First-principles data

Experimentally, unstrained Mg3Sb2 (P-3m1) has a longitudinal speed of sound of 3.794 km/s (polycrystal, resonant ultrasound spectroscopy), a transverse speed of sound of 1.98 km/s and a Debye temperature of 241 K (single crystal, calorimetric, T^3 term of low-temperature heat capacity). Calculations on trigonal trimagnesium diantimonide (using the Mg3Bi2 cell parameters) with PBEsol (remark: doubtful) yield a single-crystal elastic constant C44 of 11.33 GPa, a Poisson's ratio (Hill) of 0.315, a longitudinal acoustic velocity (polycrystalline average) of 3.738 km s⁻¹, a polycrystalline transverse sound velocity of 1.943 km s⁻¹ and a Debye characteristic temperature from elastic data of 212.8 K.
Calculations on Li4TiO4 (Cmcm) (+0.5% uniaxial strain along [001]) with PBE yield a volume of 10.2 Å³ per atom.
With PBEsol, we obtain for MnFe2Pt2Pd7 (Pmm2, #25) (using the MnFe2Pt2Ni7 cell parameters) a net magnetization of 1.01 μB per atom.
With rev-vdW-DF2, we obtain for Ge4SSe2Te (Pm, #6) (+1% strain applied along the [010] axis) a directionally averaged hole effective mass (harmonic mean) of 0.652 m_e, a ΔE vs. the undeformed cell of 0.381 meV/atom and a uniaxial tensile stress (negative in compression) of 0.507 GPa.